PBEsol gives TaMo3 (space group P4/mmm) (on the lattice of WMo3) a ρ_0λ along c of 6.934 10⁻¹⁶ Ω m².
PBEsol predicts that cubic Na₃LiTe₂ (space group Pn3̄m) has a longitudinal sound speed in the polycrystalline material of 3.391 km s⁻¹, an isotropic aggregate V_S of 1.836 km s⁻¹ and a Debye temperature derived from elastic moduli of 196.8 K.
PBEsol predicts that rock-salt RbI (space group Fm-3m) (at 2 GPa) (remark: without LO-TO splitting) has a highest-frequency Γ mode without LO–TO splitting of 98 cm-1. As measured, RbI (Fm-3m) has a highest zone-centre phonon of 76 cm⁻¹ (film, far-infrared transmission).
PBE predicts that zinc-blende ZnO has a V/N of 12.3 Å3/atom. When ZnO (P63mc) is measured, the volume is 11.90 Å³/atom (293 K, diffraction).
TPSS gives cubic KTaO₃ (biaxial ε_∥ = +1.2%, (001) plane) a theoretical smallest valence-to-conduction band gap at the same k-point of 2.884 eV. In experiments on unstrained KTaO3 (Pm-3m), the smallest direct gap is 4.35 eV (single crystal, spectroscopic ellipsometry).
EAM (force field) gives cubic Pt (space group Fm3̄m) (5 GPa) a V/N of 14.8 Å3/atom. Experimentally, Pt (Fm-3m) at ambient pressure has a volume of 15.09 Å³/atom (diffraction).
r2SCAN predicts that NbMo (space group Pm-3m) has a V/N of 16.7 Å3/atom.
r2SCAN gives hexagonal HfTaCu₂ (space group P6̄m2) a calculated density of 12.61 g/cm3, a mean nearest-neighbor separation of 2.788 angstrom, an a-axis lattice constant of 2.832 angstrom, a c of 9.222 angstrom and a mean Hf-site bond distance (CN = 12) of 2.857 angstrom.